DFT-r2SCAN run on BaIrSiO6 in #149, uniaxially strained by +1% along [11-20] finished: mean density of states in a window of roughly ±0.2 eV centred on E_F = 0.199 states/eV per atom, degree of spin polarisation around E_F = 63.47 %, highest spin magnetic moment among all atomic sites = 1.262 Bohr magnetons, energy relative to the unstrained structure = 0.691 meV atom⁻¹, uniaxial stress (+ tensile, − compressive) = 1.600 GPa
DFT-HSE06 run on HfYB4 in Pmmm finished: computed E_g = 0.00 eV
DFT-r2SCAN run on PbO2 in #12 (remark: without LO-TO splitting) finished: highest phonon wavenumber at q = 0 (without LO–TO splitting) = 636 cm-1 [expt.: PbO2 (P42/mnm): highest zone-centre phonon = 653 cm⁻¹ (Raman)]
DFT-PBEsol run on AuMg4 in I4/mmm finished: volume = 20.4 Å3/atom
TPSS run on ZnSe in #225 finished: volume = 18.7 Å3/atom [expt.: ZnSe (F-43m): volume = 22.76 Å³/atom (diffraction)]
PET-OMAD-S (machine-learned potential) run on Ti2RuZn in P4/mmm, +2% uniaxial strain along [001] finished: minimum optical phonon frequency ω_min at the Γ point (imaginary modes negative) = 134.2 cm-1
PET-MAD-S 1.6 (machine-learned potential) run on Y2La4Pd3Pt3 in #139 finished: volume = 23.0 Å3/atom
DFT-PBEsol run on LuNbO4 in F-43m finished: Poisson's ratio (Voigt–Reuss–Hill average) = 0.428, polycrystalline longitudinal sound velocity = 5.331 km/s, transverse sound velocity v_t of the polycrystalline aggregate = 1.895 km/s, Θ_D (elastic) = 204.7 K